DFT results

HSE06 gives Cd7ZnS6Se2 (space group P3m1) an atomic volume of 26 Å³/atom.
r2SCAN predicts that Y3Hg2Al7 (space group R-3m) has an atomic volume of 20 Å³/atom.
PBEsol gives TaNbIr6 (space group P-6m2) an atomic volume of 15 Å³/atom.
PBEsol gives Ca2Sc2O5 (space group P4/mmm) an atomic volume of 13 Å³/atom.
PBEsol predicts that MgPd5Sn (space group P4/mmm) has an atomic volume of 17 Å³/atom.
r2SCAN gives AgCuIn2Se4 (space group I-42m) an atomic volume of 26 Å³/atom.
r2SCAN predicts that NiCo4Ge2 (space group R-3m) ((0001) in-plane biaxial strain of -0.75%) (remark: doubtful) has an atomic volume of 12 Å³/atom.
rVV10 gives VHf3S7Se (space group P3m1) an atomic volume of 22 Å³/atom.
r2SCAN gives InPF6 (space group R-3) an atomic volume of 14 Å³/atom.
r2SCAN+D3(BJ) gives Zr2SnSSe5 (space group P3m1) (remark: doubtful) an atomic volume of 25 Å³/atom.
PET-OMat-S (machine-learned potential) predicts that Ba2HfGeO6 (space group P4/mmm) (uniaxial strain ∥ [100]: +2%) has an atomic volume of 14 Å³/atom.
MS1 predicts that Ge2ZrSnO6 (space group Pm) has an atomic volume of 14 Å³/atom.
PET-OMAD-S+D3(BJ) (machine-learned potential) predicts that HgHfN2 (space group P3m1) has an atomic volume of 13 Å³/atom.
WC predicts that K2LiScBr6 (space group I4/m) (+1.5% biaxial strain in the (001) plane) has an atomic volume of 29 Å³/atom.
PBEsol gives Ni3AgCu4 (space group P2/m) an atomic volume of 12 Å³/atom.
HSE06 gives Ta3V4 (space group I4/mmm) an atomic volume of 15 Å³/atom.
PBEsol predicts that Ba2NiO3F (space group P4/nmm) has an atomic volume of 15 Å³/atom.
HSE06 gives B8 barium monoxide (pressure: 8 GPa) an atomic volume of 19 Å³/atom.
rev-vdW-DF2 predicts that 1T-zirconium(IV) telluride (space group P-3m1) (uniaxial strain ∥ [11-20]: +2%) has an atomic volume of 30 Å³/atom.
MACE-MPA-0 (machine-learned potential) gives TiTa4 (space group Fmmm) an atomic volume of 18 Å³/atom.
r2SCAN gives CdTiTeO6 (space group P-31c) an atomic volume of 12 Å³/atom.
rev-vdW-DF2 predicts that FeTaTe3 (space group P21/m) (alternating spin-up and spin-down (010) planes) has an atomic volume of 25 Å³/atom. In the lab, FeTaTe3 (P21) shows a volume of 25.28 Å³/atom (diffraction).
r2SCAN gives Sn4Si3Ge (space group P3m1) ((0001) in-plane biaxial strain of +0.75%) an atomic volume of 28 Å³/atom.
rev-vdW-DF2 predicts that Hf2VSe6 (space group C2/m) has an atomic volume of 24 Å³/atom.
r2SCAN predicts that CaIn2I4 (space group C2/m) has an atomic volume of 42 Å³/atom.
r2SCAN+D3(BJ) gives Sc4W3S (space group Cmmm) an atomic volume of 19 Å³/atom.
SevenNet-0 (machine-learned potential) predicts that V5W2Cr (space group I4/mmm) (pressure: 6 GPa) has an atomic volume of 13 Å³/atom.
BEEF-vdW gives Co2GaGe (space group Fm-3m) an atomic volume of 12 Å³/atom.
MACE-MPA-0 (machine-learned potential) gives Pb3TaZr2O9 (space group P-3m1) an atomic volume of 15 Å³/atom.
HSE06+D3(BJ) predicts that C6H12AgN2O8 (space group P-1) (pressure: 4 GPa) has an atomic volume of 8 Å³/atom.
LDA predicts that C38H40Cl6N6O2S2 (space group P-1) (pressure: 1 GPa) (remark: doubtful: the cell isn't fully relaxed) has an atomic volume of 9 Å³/atom. Measurements on C38H40Cl6N6O2S2 (P-1) at ambient pressure find a volume of 11.05 Å³/atom (173 K, diffraction).
HISS predicts that Hf3Zr2VN6 (space group P3m1) (-1% biaxial strain in the (0001) plane) has an atomic volume of 11 Å³/atom.